Q: What does DFT-PBE give for Ca$_2$SnO$_4$ (#55)?
A: The calculated band gap is 2.92 eV.
Experiment gives it a band gap of 5.05 eV.

Q: What does PET-OMAD-S+D3(BJ) (machine-learned potential) give for NbAs (110) (#109) (thickness t = 4.9 Å)?
A: The surface energy is 2.49 J m⁻².

Q: What does DFT-PBEsol give for the point defect Mn$_{Co}$ (next to 6 Si and 2 Zr) in Zr$_3$Co$_2$Ni$_2$Si$_5$ (#25) (x_Mn = 25%)?
A: The density of states within about 0.4 eV of the Fermi energy is 0.395 states/eV per atom.

Task: estimate the PBE0 result for the point defect N$_{C}$ (site 1 of 2) in HfC (#186) (x_N = 6.25%).
Answer: calculated occupied-unoccupied gap 0.000 eV

Q: What does DFT-HSE06 give for the (11-20) surface of In3PAs2 (P3m1) (8.5 Å film)?
A: The calculated minimum direct band gap is 1.683 eV.
Experiment gives bulk In3PAs2 (alloy, F-43m) a band gap of 0.7 eV (0 K, transmission edge and photoluminescence).

Q: What does MACE-MPA-0 (machine-learned potential) give for Hf$_2$CO (#166)?
A: The bulk modulus B is 213 GPa.

Q: What does DFT-r2SCAN give for a (010)-cut slab of HfZrO$_4$ (approximately 10 Å thick, indexed in the unit cell of the ordered structure)?
A: The VBM depth below vacuum is 7.38 eV.

Q: What does DFT-PBE give for a (001)-cut slab of NaHg (ca. 8 Å thick, outermost mercury exchanged for gallium)?
A: The work function Φ is 3.25 eV.

Task: estimate the DFT (LDA) result for the neutral point defect V$_{Se}$ in rocksalt LaSe (32 atoms per supercell).
Answer: density of states within about 0.4 eV of the Fermi energy 0.633 states/eV per atom

Task: estimate the GW (G0W0@PBEsol) result for Na$_3$SbSe$_2$S$_2$ (#42).
Answer: calculated band gap 2.66 eV

Q: What does HSEsol give for Ba$_2$SnTiO$_6$ (#38)?
A: The calculated largest energy gap near the Fermi level is 3.838 eV and the calculated occupied-unoccupied gap is 3.838 eV.

Q: What does DFT-PBEsol give for the point defect Sb$_{Ir}$ in IrO$_2$ (#136) (x_Sb = 25%) (remark: doubtful: the average over energy may be far from the value at the Fermi level itself, and can even change the other way)?
A: The density of states within about 0.4 eV of the Fermi energy is 0.383 states/eV per atom.